PET-OMat-S (machine-learned potential) run on FeMnW2 (space group P4/mmm) finished: cell volume per atom = 13.6 Å³ per atom
rVV10 run on ordered W0.5Mo0.5Te2 (space group P-6m2) finished: cell volume per atom = 26.6 Å³ per atom
PBEsol+D3 run on Zn5S3Se2 (space group R3m) finished: cell volume per atom = 20.3 Å³ per atom
rigid-ion Morse (force field) run on BaSr2Ti3O9 (space group Cmmm), +1% biaxial strain in the (001) plane finished: cell volume per atom = 12.4 Å³ per atom
PBEsol run on Ge5Si (space group P-3m1) finished: cell volume per atom = 22.3 Å³ per atom
PET-MAD-S 1.6 (machine-learned potential) run on B4As3Sb (space group Cm), biaxially strained by -3% in the (001) plane finished: cell volume per atom = 14.1 Å³ per atom
PBE run on Zn3YC2 (space group P6/mmm) finished: cell volume per atom = 13.2 Å³ per atom
PBEsol run on 24R-SiC, biaxially strained by +1% in the (0001) plane finished: cell volume per atom = 10.5 Å³ per atom; vs lab value: unstrained SiC (24-layer polytype, R3m): volume 10.37 Å³/atom (diffraction)